DFT results

CoAl intermetallic (#198), ε_[001] = +1%, uniaxial by PBEsol => DOS within ~0.2 eV of E_F 0.784 states/eV per atom, elastic strain energy 0.916 meV/atom, tension-positive uniaxial stress 2.528 GPa
W₃Cr₃Ga₂ intermetallic (#25) by PBEsol (remark: doubtful: it includes the strain energy of another functional's geometry) => enthalpy of formation 0.08 eV/atom
niobium phosphide NbP (#109) by LDA => elastic modulus C44 107.6 GPa, ν_VRH 0.270, polycrystalline P-wave velocity 7.356 km s⁻¹, polycrystalline shear wave velocity 4.132 km s⁻¹, θ_D from the mean sound velocity 550.7 K [measured: C44 109 GPa (tetragonal non-centrosymmetric, single crystal, 77 K, ultrasound pulse-echo)]
Mg₂STe (#156), (112̄0) biaxial strain, ε = -1% by PBEsol => lattice strain Δd/d_0 of the (112̄0) planes 1.093 %
VFeCoNi intermetallic (#47) by PBE (remark: doubtful) => enthalpy of formation -0.19 eV/atom
WVP₂I₂ (#187) by r2SCAN+rVV10 => DOS within ~0.2 eV of E_F 0.996 states/eV per atom
InAl3O6 (Cm), +0.5% biaxial strain in the (001) plane by PBE (remark: doubtful) => directionally averaged hole effective mass (harmonic mean) 3.240 m0
titanium tantalum niobium carbide TiTaNbC₃ (#156) by MACE-MPA-0 (machine-learned potential) => elastic modulus C44 230.6 GPa, ν_VRH 0.236, polycrystalline P-wave velocity 8.069 km s⁻¹, polycrystalline shear wave velocity 4.741 km s⁻¹, θ_D from the mean sound velocity 705.2 K
TiMoPt₂Ni₂ intermetallic (#12), (001) biaxial strain, ε = +2% by PBE => DOS within ~0.2 eV of E_F 0.769 states/eV per atom, elastic strain energy 8.683 meV/atom, mean in-plane stress σ_∥ (positive = tensile) 5.072 GPa
PbHfO3 (P4mm), on the lattice of PbTiO3 by PBEsol => avg. NN distance r_NN 2.068 Å, mean bond length between the Hf site and its 5 nearest neighbours 1.973 Å
ZrWSi4 (Amm2) by PET-OMat-S (machine-learned potential) => bulk modulus 146 GPa
Fe₅Co₂PdNi₂ intermetallic (#123), ε_[001] = +1.5%, uniaxial by vdW-DF-C09 => DOS within ~0.2 eV of E_F 1.195 states/eV per atom, DOS spin polarization near E_F -74.28 %, maximum spin magnetic moment on a single atom 2.916 μB
AlB₃As₄ (#215), (001) biaxial strain, ε = -1.5% by HSE06 => calculated min. direct gap 1.457 eV
L12 Pt₃Mn, spin-polarized, FM by PBEsol => magnetization M 1.05 μB/atom [measured: Pt3Mn (Cu3Au type, Pm-3m): saturation moment per atom 1.01 μB (0 K, ordered state)]
indium thallium carbide InTl₃C₃ (#187) by PET-MAD-S 1.6 (machine-learned potential) => minimum optical phonon frequency ω_min at the Γ point (imaginary modes negative) 36.40 cm-1
Sc₂Sb₄Te₉, 2D slab by PBEsol => EA 4.22 eV
tantalum tungsten sulfide TaW₃S₈ (#8), (100) biaxial strain, ε = +1% by LDA => elastic strain energy 3.088 meV/atom, mean in-plane stress σ_∥ (positive = tensile) 2.978 GPa
Lu₄AsPSe₃ (#187) by r2SCAN => theoretical density 7.430 g/cc, avg. NN distance r_NN 2.764 Å, unit-cell edge length a 8.416 Å, c-axis lattice parameter 3.799 Å, mean bond length between the Lu site and its 6 nearest neighbours 2.887 Å
RuIr₂Co intermetallic (#12), +1.6% biaxial (001) strain at constant perpendicular cell length by WC => calculated bandgap 0.00 eV
Al₂AsBi (#156), at the lattice parameters of Al₂AsSb by PET-OMat-S (machine-learned potential) (remark: without LO-TO splitting) => top zone-centre optical mode 355 cm-1
HfSi4C5 (R3m) by PET-OMat-S (machine-learned potential) => atomic volume 11.6 Å^3/atom
FeCoPtRh intermetallic (#47) by LDA => enthalpy of formation -0.06 eV/atom
Mo6IrAu (Pm-3) by PBE => DOS within ~0.2 eV of E_F 1.078 states/eV per atom
Al₄S₃Se₃ (#10) by B3LYP => calculated min. direct gap 1.776 eV